crystal & space group & case & method & V/N [Å3/atom] & expt. \\
\hline
triclinic ordered In₀.₂₅Ga₀.₇₅P₀.₂₅As₀.₅Sb₀.₂₅ & P1, No. 1 & - & DFT-r2SCAN & 25 & - \\
rhombohedral Bi₃SbS₂Te₄ & R3m, No. 160 & (0001) plane strained biaxially by -3.6% & r2SCAN+D3(BJ) & 30 & - \\
tetragonal Ba₃InO₄F & I4/mcm, No. 140 & - & DFT-PBEsol & 18 & - \\
TaAu3 & Fm-3m & - & PBEsol+SOC & 17 & - \\
La2Ti2O5Se2 & I4/mmm & - & DFT-r2SCAN & 17 & - \\
hexagonal ordered Cs₂RbSb₀.₅P₀.₅ & P-6m2, No. 187 & - & N12 & 49 & - \\
cubic NaAg₃HfTe₄ & P-43m, No. 215 & - & DFT-HSE06 & 33 & - \\
cubic Li₂CdIn & F-43m, No. 216 & - & DFT (LDA) & 17 & - \\
hexagonal Ti₃Al & P6₃/mmc, No. 194 & (11-20) plane strained biaxially by -1% & DFT-HSE06 & 16 & unstrained Ti3Al (P63/mmc): volume = 16.72 Å³/atom (300 K, diffraction) \\
trigonal SrAg₂SeTe & P3m1, No. 156 & (10-10) plane strained biaxially by +3% & DFT-PBEsol & 27 & - \\
orthorhombic SrLa₃Te₄ & Cmmm, No. 65 & - & DFT-r2SCAN & 35 & - \\
Ti5Mo4 & P-3m1 & +2.4% biaxial strain in the (10-10) plane & EAM (force field) & 17 & - \\
LaMg2Si2 & P-3m1 & - & SevenNet-0 (machine-learned potential) & 25 & - \\
orthorhombic Ti₃Pd₂PtGe₂Si & Amm2, No. 38 & - & DFT (LDA) & 15 & - \\
trigonal BeHg₅Te₆ & P3m1, No. 156 & - & DFT-r2SCAN & 33 & - \\
tetragonal CSe₂ & P4₂/mnm, No. 136 & - & r2SCAN+D3(BJ) & 31 & - \\
rhombohedral MoRu & R-3m, No. 166 & - & N12 & 14 & - \\
orthorhombic TiAlO₃ & Pnma, No. 62 & (001) plane strained biaxially by +1.5% & DFT-r2SCAN & 9 & - \\
trigonal V₂W₄C₃N₃ & P3m1, No. 156 & - & PET-OMat-S (machine-learned potential) & 10 & - \\
tetragonal ZnNiN & P4/mmm, No. 123 & - & DFT-r2SCAN & 11 & - \\
monoclinic Sr₃Ga₂As₄ & C2/m, No. 12 & +0.5% [010] uniaxial strain & DFT-r2SCAN & 28 & - \\
orthorhombic KAg₂PSe₄ & I222, No. 23 & - & DFT-PBEsol & 25 & - \\
Sc2Ga3 & Immm & - & DFT-r2SCAN & 19 & - \\
ZrNb3Se8 & R-3m & -2.4% biaxial strain in the (0001) plane & r2SCAN+rVV10 & 23 & - \\
tetragonal HgS & I-4m2, No. 119 & - & SCAN & 26 & HgS (F-43m): volume = 25.05 Å³/atom (diffraction) \\
AgGaS2 & P3m1 & - & PET-OMat-S (machine-learned potential) & 19 & AgGaS2 (I-42d): volume = 21.30 Å³/atom (diffraction) \\
NpB12 & Fm-3m & - & DFT-r2SCAN & 8 & - \\
beta-Nb₂C & - & pressure: 3 GPa & DFT-r2SCAN & 14 & - \\
orthorhombic BaPbHf₂O₆ & Pmm2, No. 25 & - & DFT-r2SCAN & 14 & - \\
rhombohedral In₃Ga₄NAs₆ & R3m, No. 160 & - & DFT-PBEsol & 23 & - \\
VClBr3 & Pmn21 & at 1.5 GPa & rev-vdW-DF2 & 28 & - \\
tetragonal ordered In₀.₅Ga₀.₅Sb & P-4m2, No. 115 & - & PET-OMat-S (machine-learned potential) & 26 & - \\